First-principles data

Formula; Space group; System; Theory; Remark; Result; experiment
Ca6SnPbO2; Fm-3m; -; DFT-PBE; -; bulk modulus 53 GPa; -
ordered Sn0.2Si0.8C; Imm2; -4.5% biaxial strain in the (001) plane; PET-OMAD-S (machine-learned potential); -; "E(ε) − E(0) 56.76 meV/atom; average in-plane normal stress (+ tensile, − compressive) -19.15 GPa"; -
Ba2RuTaO6; P4/mmm; -; DFT-PBEsol; -; E_form -2.53 eV atom⁻¹; -
Nb6AlBi; Pm-3; -; PET-MAD-S 1.6 (machine-learned potential); -; E_form -0.15 eV atom⁻¹; -
Li4NbO4; I4/m; -; DFT-PBEsol; -; "cell parameter a 7.629 Å; c 3.259 Å; calculated density 3.233 g/cm^3; average nearest-neighbor distance ⟨d_NN⟩ 1.923 Å; min. Li–1NN distance 1.921 Å; longest Li–neighbour distance in the first coordination sphere 2.043 Å"; -
NiPtAg2Cu4; P4/mmm; +2.4% biaxial strain in the (001) plane; DFT-PBEsol; -; strain component in the direction normal to (001) -3.301 %; -
Li2GeO3; Cmc2_1; +1% biaxial strain in the (010) plane, other dimensions held; PBE+D3(BJ); -; electron band mass 0.53 mₑ; -
Sr2ZrNbO6; P4/mmm; -; LAK; -; density of electronic states g(E) within roughly 0.2 eV on either side of the Fermi level 0.244 states/eV per atom; -
WMoSe2Te2; P3m1; -; DFT (r2SCAN); doubtful: it includes the strain energy of another functional's geometry; E_form -0.38 eV atom⁻¹; -
Bi2FeAlO6; P4/mmm; at 3 GPa; SevenNet-l3i5 (machine-learned potential); -; V/N 11.2 Å^3/atom; -
SiO2; P6222; +0.5% biaxial strain in the (0001) plane; DFT-PBEsol; without LO-TO splitting; top zone-centre optical mode 1174 1/cm; unstrained SiO2 (rutile (stishovite), P42/mnm): highest zone-centre phonon = 967 cm⁻¹ (Raman scattering)
InAl2Sb3; P1; +3% uniaxial strain along [001]; r²SCAN+D3(BJ)-ATM; -; V/N 31.3 Å^3/atom; -